Computed values

Compound	Symmetry	Case	Method	Result	experimental value
MgCu2-type ScNi₂	-	-	PET-OMAD-S (machine-learned potential)	compression modulus 146 GPa	-
NbAs₂ (niobium diarsenide)	C2/m, no. 12	-	PBEsol	compression modulus 139 GPa	-
O3-NaScO₂	R3̄m, no. 166	under 8 GPa pressure	WC	theoretical energy band gap 4.03 eV	-
Mg3Sb2	P-3m1	at 1 GPa	PET-OMAD-S (machine-learned potential)	elastic stiffness constant C44 20.03 GPa; isotropic Poisson ratio (VRH) 0.311; aggregate compressional wave velocity VP 4.212 km/s; polycrystalline shear wave velocity 2.204 km/s; elastic Debye temperature θD 250.5 K	Mg3Sb2 (P-3m1) at ambient pressure: longitudinal speed of sound 3.79 km/s, transverse speed of sound 1.984 km/s (polycrystal, resonant ultrasound spectroscopy), Debye temperature 241 K (single crystal, calorimetric, T^3 term of low-temperature heat capacity)